First-principles data

When Cu₆Au₅Mn [No. 71] is calculated with PBEsol, the average volume per atom is 14.0 Å³/atom.

We ran r2SCAN on Mg4ZrTi3O12 [P-1] and found that its average volume per atom is 10.2 Å³/atom.

We ran r2SCAN on W₃Re₂Ta₂ [No. 8] and found that its average volume per atom is 16.1 Å³/atom.

When SnEuF₇ [No. 4] is calculated with PBEsol, the average volume per atom is 15.7 Å³/atom. In experiments on SnEuF7 (P21), the volume is 15.08 Å³/atom (293 K, diffraction).

We ran PBEsol on ZnGePAs [Cc] and found that its average volume per atom is 21.0 Å³/atom.

We ran TM on PbN₃Br [No. 11] and found that its average volume per atom is 17.9 Å³/atom.

We ran PET-OMAD-S (machine-learned potential) on Zn₅MgSe₄Te₂ [No. 157] and found that its average volume per atom is 24.9 Å³/atom.

When GaSb is calculated with PBEsol, the average volume per atom is 28.6 Å³/atom.

We ran r2SCAN on AuCuIr₂Ba₄ [No. 6] and found that its average volume per atom is 37.2 Å³/atom.

We ran r2SCAN on NbTaLa₂O₈ [No. 5] and found that its average volume per atom is 13.8 Å³/atom.

When Pb₅SrTe₆ [No. 162] is calculated with SevenNet-l3i5 (machine-learned potential), the average volume per atom is 36.0 Å³/atom.

When CaMnF6 [C2/m] is calculated with r2SCAN+rVV10 (remark: doubtful: it relaxed to a cell whose proportions differ from the given one's by over 8%), the average volume per atom is 14.4 Å³/atom.